First-principles data

- CdTe2 [Pa-3]: r2SCAN+rVV10 computed band gap 0.70 eV [expt.: CdTe2 (Pa-3): band gap 1.08 eV (film, indirect gap)]
- CsCl-type nickel beryllide, (100) facet, nonmagnetic calculation: r²SCAN E_surf 2.80 J m⁻²
- NiSnP2S6 [R3, no. 146]: HSE computed lowest direct bandgap 1.64 eV
- HfGeSe3 [Pnma, no. 62], (001) facet: the study of adsorption in HSE06 (starting from r2SCAN+rVV10's structures) energy of adsorption of CO from the Heyd–Scuseria–Ernzerhof (HSE06) functional 0.02 eV
- SrNiO3 [Pnma]: r2SCAN+rVV10 mean atomic volume 11.8 Å³ per atom
- PdCuAu3 [Cm, no. 8], (112) facet, slab: large: RPBE RPBE adsorption energy of H -0.08 eV, RPBE adsorption energy of O 1.87 eV, hydrogen adsorption energy minus oxygen adsorption energy calculated with the RPBE functional -1.95 eV
- Ca3CdZnAs2Se2 [R3m, no. 160], neutral selenium vacancy (V_Se): r2SCAN+rVV10 total magnetic moment change ΔM upon vacancy formation 0.00 μB
- barium tungstate-II: HSE magnetic moment per atom 0.00 μ_B/atom
- MoSi2-type Au2Al [I4/mmm]: r²SCAN mean atomic volume 16.4 Å³ per atom
- RbCu2TaSe4 [Ama2, no. 40]: HSE computed band gap 2.60 eV
- Heusler ScCu2In: r²SCAN computed band gap 0.00 eV
- Sb(SeO3)F3 [P3, no. 143]: vdW-DF-cx magnetic moment per atom 0.00 μ_B/atom